Calculated properties

A neutral Mn-on-As antisite (next to 3 Mn and 6 Nb) in NbMnAs in P-62m (27-atom cell) was studied in r2SCAN+rVV10 (remark: not the ground state; doubtful), where its largest atomic spin magnetic moment equals 3.429 Bohr magnetons.
VCr2AlB4 in Pmmm was studied in HISS, where its near-Fermi-level density of states (DOS, window half-width ≈ 0.4 eV) equals 0.212 states/eV per atom.
an α-PbCl2-type manganese(II) fluoride(001) slab (d_slab = 10.3 Å) was studied in PBEsol+DMFT (remark: not the ground state), where its largest lasting magnetic moment of any d shell in the paramagnetic regime equals 4.923 Bohr magnetons and its largest equal-time local magnetic moment of any d shell equals 4.930 Bohr magnetons.
Within MEAM (force field), Co4FeNi3 in P-6m2 is found to have a Debye temperature from elastic constants of 473.8 K.
Within DFT (PBEsol), a HfRh2Al5(100) slab in I4/mmm (d_slab = 4.1 Å) is found to have a near-Fermi-level density of states (DOS, window half-width ≈ 0.2 eV) of 0.817 states/eV per atom.
Within DD-r2SCANH, a neutral Cd-on-Zn antisite in Rb2CdZn2S4 in C2/m (36 atoms per supercell) is found to have a calculated largest gap near E_F of 3.760 eV and a calculated energy separation between the highest filled and lowest empty states of 3.760 eV.
Within DFT (PBEsol), Mg3Y3PdAgAl in P-6 is found to have a volume of 22.3 Å^3/atom.
Within N12-SX, a (11-20) film of KBaBi (about 12 Å thick) is found to have an E_vac − E_CBM of 2.09 eV.
Within BEEF-vdW, a substitutional Ta impurity at the Nb site in Hf2Nb2VC5 in R-3m (1/8 substitution) (remark: doubtful: the cells may differ in a second way, such as a distortion that only some of them made, so their differences needn't come from the stated change) is found to have a near-Fermi-level density of states (DOS, window half-width ≈ 0.4 eV) of 0.292 states/eV per atom.
Within DFT (r2SCAN), Ba3NiRu2Ir3Sb6 in F222 is found to have a ρ_calc of 8.808 g/cm^3, a mean nearest-neighbour (NN) spacing of 2.776 Å, a lattice parameter a of 6.154 Å, a unit-cell parameter b of 13.31 Å, a c-axis length of 18.23 Å and a Sb–neighbour distance averaged over the 4 closest atoms of 2.584 Å.
Within hybrid DFT (HSE06), a substitutional O impurity at the N site in Sr3NBi in P6_3/mmc (1/6 substitution) is found to have a calculated largest gap near E_F of 0.882 eV and a calculated energy separation between the highest filled and lowest empty states of 0.000 eV. When undoped Sr3NBi (Pm-3m) is measured, the band gap is 0.89 eV (powder, diffuse reflectance).
Within MACE-MPA-0 (machine-learned potential), the neutral Se vacancy (next to 3 W) in TaW3S4Se4 in Pmm2 (vs. pure elements, 24 atoms/cell) (remark: doubtful: it includes the strain energy of another functional's geometry) is found to have a formation enthalpy of 2.58 eV.